DFT results

crystal	space group	theory	atomic volume [A^3/atom]	lab value
rhombohedral TlBi(SeO4)2	R-3	r²SCAN	17	-
monoclinic CsAgYCl5	C2/c	r2SCAN+rVV10	31	-
hexagonal CaCo2Ga9	P6/mmm	r²SCAN	17	-
NbAu4Zn3	P4/mmm	r²SCAN	16	-
cubic ScNiRuGa	F-43m	r²SCAN	14	-
CsAlBr4	Pnma	r2SCAN+rVV10	36	volume 38.05 Å³/atom (293 K, diffraction)
rhombohedral Y2CrFe	R3m	r²SCAN	24	-
Sc3MgO	Pm-3m	r²SCAN	18	-
orthorhombic RhIr5	Cmmm	r²SCAN	14	-
monoclinic Cs2Ag2USe4	C2/m	r2SCAN+rVV10	30	-
trigonal RhSi2O(PO4)3	P321	r²SCAN	13	-
trigonal CsSrInBr6	P312	r2SCAN+rVV10	41	-
rhombohedral BaMg2V2O8	R-3	r²SCAN	13	BaMg2V2O8 (I41/acd): volume 12.55 Å³/atom (diffraction)
monoclinic Sr8RhAu2	C2/m	r²SCAN	41	-
monoclinic Co2Te3Se	C2/m	r2SCAN+rVV10	21	-
monoclinic CsKMnBr4	P21/m	r2SCAN+U+rVV10	35	-